crystal, space group, theory, volume [Å³/atom], measured
BiGdIn, Cmcm, r2SCAN, 29.8, -
Li3VO4, I-42m, PBE, 10.9, Li3VO4 (Pmn21): volume 10.65 Å³/atom (diffraction)
BaCo3NiO8, R-3m, r2SCAN+U, 13.6, -
Br2CdO2Pb2, Cmc2_1, r2SCAN+rVV10, 24.0, -